First-principles data

NiSc₂O₄ in P1̄ | r2SCAN+U | largest atom-resolved magnetic moment: 1.67 μ_B | net magnetization: 0.00 T | energy advantage of parallel spin alignment over the best alternative arrangement: -25 meV per magnetic atom
ordered Ti₂Mn₃Ge₀.₅Si₀.₅ in P3̄m1 | GGA-PBEsol | density: 6.87 g cm⁻³ | energy relative to competing phases: 17 meV atom⁻¹ | DOS(E_F): 0.96 per eV per atom
TaNb2C3 in P63/mmc | r²SCAN | incompressibility: 320 GPa
InCr₂BS₆ in Pna2₁ | r2SCAN+rVV10 | volume: 18 Å3/atom
ThN in P6̄m2 | r²SCAN | density: 11.77 g cm⁻³ | energy relative to competing phases: 426 meV atom⁻¹ | E_coh per atom: 6.67 eV/atom | DOS(E_F): 0.38 per eV per atom [experiment: ThN (Fm-3m): density 11.9 g/cm³, cohesive energy 1426 kJ/mol (heats of formation)]
NaSbN₂ in Pna2₁ | r²SCAN | density: 4.59 g cm⁻³ | E_coh per atom: 3.23 eV/atom
Sc₂Te₂Se in Fdd2 | r2SCAN+rVV10 | volume: 28 Å3/atom
Ba₂Cu₂Se₃ in Imm2 | r²SCAN | net magnetization: 0.0 μ_B/atom
Fe₂AlB₂ in P4/mbm | r²SCAN | ΔH_f: -0.3 eV/atom
Ca₂MnTc₃O₉ in Pnma | HSE | calculated minimum direct band gap: 2.47 eV | density: 5.65 g cm⁻³ | energy relative to competing phases: 19 meV atom⁻¹
Ca₂Bi₂(PO₄)₃Cl in P1 | r2SCAN+rVV10 | mean Li half-cell voltage on discharge to 1.5 V: 2.68 V | specific capacity Q for Li at potentials ≥ 1.5 V: 196 mAh/g | ΔV/V (Li half-cell, discharged to 1.5 V): 10 % | share of the capacity that could be charge-compensated by complete reduction of bismuth: 100 %
PdTi2S4 in C2/m | r2SCAN+rVV10 | volume: 17 Å3/atom
LiBe₂AlO₄ in R3̄m | HSE | calculated energy gap: 9.0 eV
LiSc2TaN4 in Pbca | r²SCAN | calculated energy gap: 1.6 eV
AlV₁₄N₁₅ in R3m | r²SCAN | net magnetization: 0.0 μ_B/atom
CO₂-V, compare: structure | GGA-PBEsol | PBEsol equilibrium volume: 7.59 Å3/atom | energy of formation ΔE_f (GGA-PBEsol): -1.028 eV/atom [experiment: CO2 (Pa-3): volume 14.82 Å³/atom (150 K, diffraction)]
Nb₆CrGa₃N₂ in R32 | r²SCAN | energy relative to competing phases: 8 meV atom⁻¹ | DOS(E_F): 0.42 per eV per atom
Mg₄NiMn₃O₈ in C222 | HSE | calculated minimum direct band gap: 3.65 eV | density: 4.71 g cm⁻³ | energy relative to competing phases: 38 meV atom⁻¹
Ag2HfSiO5 in P4/nmm | r²SCAN | density: 6.89 g cm⁻³ | energy relative to competing phases: 125 meV atom⁻¹ | E_coh per atom: 5.67 eV/atom
CaZnUO₅ in P1̄ | r2SCAN+rVV10 | net magnetization: 0.0 μ_B/atom
BaAu₂SnS₄ in Pban | r²SCAN | incompressibility: 28 GPa
Sr3WP4 in P21/c | r²SCAN | calculated energy gap: 0.8 eV
SrZnNiO3 in P4/mmm | r2SCAN+U | volume: 14 Å3/atom
Hg7BeSe8 in F-43m, (110) surface | r2SCAN+rVV10 | specific surface energy: 0.3 J/m²